First-principles data

DFT (PBEsol) run on rhombohedral Cr2S3 [R-3] finished: calculated minimum direct energy gap = 0.501 eV [expt.: band gap = 0.98 eV (powder, UV-Vis absorption)]
DFT (PBE) run on RuFeZn2 [P4/mmm], at 6 GPa finished: D(E) averaged from about 0.2 eV below to about 0.2 eV above E_F = 0.686 states/eV per atom, ⟨v_F⟩ = 3.859 10⁵ m/s, spin polarization near the Fermi level = -50.87 %, largest local spin magnetic moment μ_spin = 2.533 μ_B
EAM (force field) run on Ni2CuAl3 [No. 6], -0.75% biaxial strain in the (100) plane (remark: doubtful: it relaxed to a cell whose proportions differ from the given one's by over 8%) finished: volume per atom = 14.0 Å³ per atom
DFT (PBE) run on hexagonal Ag2O [No. 164] finished: volume per atom = 14.7 Å³ per atom [expt.: Ag2O (Pn-3m): volume = 17.98 Å³/atom (diffraction)]
DFT (PBEsol) run on Ba2AlSbO6 [P4/mmm] finished: elastic modulus C33 = 222.3 GPa, elastic modulus C44 = 122.8 GPa, Poisson's ratio (Voigt–Reuss–Hill average) = 0.215, polycrystalline longitudinal sound velocity = 6.599 km s⁻¹, transverse sound velocity v_t of the polycrystalline aggregate = 3.977 km s⁻¹, Θ_D (elastic) = 560.7 K
DFT (r2SCAN) run on KFe2F7 [No. 65] finished: largest local spin magnetic moment μ_spin = 4.250 μ_B
DFT (PBE) run on YLaSi2O7 [No. 5] finished: ΔE_f = -3.14 eV per atom
DFT (PBEsol) run on Co4Cu3 [No. 156] finished: magnetic moment per atom = 0.88 μ_B/atom